Calculated properties

We ran r2SCAN+D3(BJ) on NSe2O in P-1 (at 0.5 GPa) and found that its lattice constant a is 4.100 Å, its lattice constant b is 7.825 Å, its lattice constant c is 10.29 Å, its density is 4.147 g/cm³, its mean distance to the nearest neighbour is 1.712 Å and its shortest distance from N to its first shell of neighbours is 1.713 Å.
When VF5 in P4/n is calculated with HSE06+D3, the lattice constant a is 6.182 Å, the density is 2.728 g/cm³, the mean distance to the nearest neighbour is 1.716 Å and the longest distance from F to its first shell of neighbours is 1.730 Å.
When Si$_{2}$CGe in P$\bar{4}$m2 (under an applied pressure of 7.5 GPa) is calculated with r2SCAN, the lattice constant a is 3.382 Å, the lattice constant c is 4.990 Å, the density is 4.096 g/cm³, the mean distance to the nearest neighbour is 2.034 Å, the shortest distance from Si to its first shell of neighbours is 1.955 Å and the longest distance from Si to its first shell of neighbours is 1.955 Å.
When Ca$_{2}$RhCuGa in Imm2 (under an applied pressure of 0.5 GPa) is calculated with r2SCAN, the lattice constant a is 4.166 Å, the lattice constant b is 8.982 Å, the lattice constant c is 5.441 Å, the density is 5.160 g/cm³, the mean distance to the nearest neighbour is 2.708 Å and the shortest distance from Ca to its first shell of neighbours is 3.036 Å.
When Rh$_{2}$Al$_{3}$ in I4/mmm is calculated with r2SCAN, the lattice constant a is 3.100 Å, the lattice constant c is 14.26 Å, the density is 6.948 g/cm³, the mean distance to the nearest neighbour is 2.559 Å and the mean distance from Rh to its 8 nearest neighbours is 2.595 Å.
As measured, FeSi (Pm-3m) has a = 2.77 Å (film, X-ray diffraction). As measured, FeSi (cubic, P213) has a density of 6.1 g/cm³ (298 K). We ran r2SCAN on CsCl-type FeSi and found that its lattice constant a is 2.727 Å, its density is 6.873 g/cm³, its mean distance to the nearest neighbour is 2.362 Å and its mean distance from Si to its 8 nearest neighbours is 2.362 Å.
When CaPbHf$_{2}$O$_{6}$ in Imm2 is calculated with HSE06, the lattice constant a is 5.787 Å, the lattice constant b is 8.062 Å, the lattice constant c is 5.746 Å, the density is 8.675 g/cm³, the mean distance to the nearest neighbour is 2.153 Å and the mean distance from Hf to its 6 nearest neighbours is 2.086 Å.
When Ga2Al3As5 in Cm (at 4 GPa) is calculated with PBEsol, the lattice constant a is 13.07 Å, the lattice constant b is 3.944 Å, the lattice constant c is 9.655 Å, the density is 4.562 g/cm³, the mean distance to the nearest neighbour is 2.412 Å and the shortest distance from As to its first shell of neighbours is 2.410 Å.
When PtSn2 (Fm-3m) is measured, a = 6.41 Å (fluorite type). When fluorite-type PtSn$_{2}$ is calculated with r2SCAN, the lattice constant a is 6.488 Å, the density is 10.52 g/cm³, the mean distance to the nearest neighbour is 2.809 Å and the mean distance from Pt to its 8 nearest neighbours is 2.809 Å.
When BeZn$_{2}$Te$_{3}$ in P3m1 (under an applied pressure of 2 GPa) is calculated with HSE06, the lattice constant a is 4.172 Å, the lattice constant c is 10.27 Å, the density is 5.603 g/cm³, the mean distance to the nearest neighbour is 2.518 Å, the shortest distance from Te to its first shell of neighbours is 2.409 Å and the longest distance from Te to its first shell of neighbours is 2.620 Å.
We ran r2SCAN on MgV$_{2}$Se$_{4}$ in C2/m (remark: doubtful: a missing or small moment may come from starting with too little spin, or none) and found that its lattice constant a is 13.91 Å, its lattice constant b is 3.468 Å, its lattice constant c is 6.095 Å, its density is 5.466 g/cm³, its mean distance to the nearest neighbour is 2.519 Å and its β of the conventional cell is 114.0 °.
As measured, ZrC (Fm-3m) has a = 4.689 Å (NaCl type) and a density of 6.6 g/cm³ (cubic, 293 K). We ran r2SCAN on rock-salt ZrC in Fm-3m and found that its lattice constant a is 4.711 Å, its density is 6.557 g/cm³ and its mean distance to the nearest neighbour is 2.356 Å.
When CsNaPdH$_{2}$ in I4mm (+0.75% biaxial strain parallel to (001)) is calculated with r2SCAN, the lattice constant a is 3.968 Å, the lattice constant c is 14.45 Å, the density is 3.857 g/cm³, the mean distance to the nearest neighbour is 2.165 Å, the shortest distance from H to its first shell of neighbours is 1.661 Å and the longest distance from H to its first shell of neighbours is 1.684 Å.
We ran r2SCAN on LiSn$_{2}$I$_{5}$ in C2 and found that its lattice constant a is 14.15 Å, its lattice constant b is 6.347 Å, its lattice constant c is 9.989 Å, its density is 4.545 g/cm³, its mean distance to the nearest neighbour is 2.995 Å and its β of the conventional cell is 134.3 °.
We ran HSE06 on SrLa$_{2}$S$_{2}$F$_{4}$ in I4/mmm (+1% biaxial strain parallel to (001)) and found that its lattice constant a is 4.095 Å, its lattice constant c is 19.61 Å, its density is 5.105 g/cm³, its mean distance to the nearest neighbour is 2.612 Å, its shortest distance from S to its first shell of neighbours is 2.896 Å and its longest distance from S to its first shell of neighbours is 3.175 Å.
We ran r2SCAN on Pt2AuZn3 in P4/mmm (at 3 GPa) and found that its lattice constant a is 2.841 Å, its lattice constant c is 10.72 Å, its density is 15.02 g/cm³, its mean distance to the nearest neighbour is 2.661 Å, its shortest distance from Au to its first shell of neighbours is 2.782 Å and its longest distance from Au to its first shell of neighbours is 2.841 Å.